First-principles data

Formula; Symmetry; Theory; Mean atomic volume [Å³/atom]; lab value
MgCdS2; P21/c; r2SCAN+rVV10; 22; -
Li5ScCu2; P4/mmm; GGA-PBE; 17; -
NiFe2VO6; C2; r²SCAN; 10; -
LuBiF6; P312; HSE; 18; -
BaZnSbAs; P4/nmm; GGA-PBE; 28; -
LiLa4RhSi4; P2_1/m; GGA-PBE; 23; -
KCuGaF6; P4/nmm; r2SCAN+rVV10; 13; KCuGaF6 (P21/c): volume 13.52 Å³/atom (diffraction)
Fe2Be3Ga; R-3m; r²SCAN; 10; -
Cu2O(SO4) (copper oxysulfate); Fddd; r2SCANh; 11; Cu2O(SO4) (C2/m): volume 11.94 Å³/atom (diffraction)
GaNbBr6; R-3; r2SCAN+rVV10; 30; -
VClF2; P42/mnm; r²SCAN; 15; -
CoAuO2; P63/mmc; r2SCAN+U; 11; -
NiPt3Si2; P-62m; r²SCAN; 14; -
Fe2PdCl8; C2/m; r2SCAN+U+rVV10; 26; -
RePN3; C2/c; r²SCAN; 10; -
HgCdP4N8; C2; r²SCAN; 11; -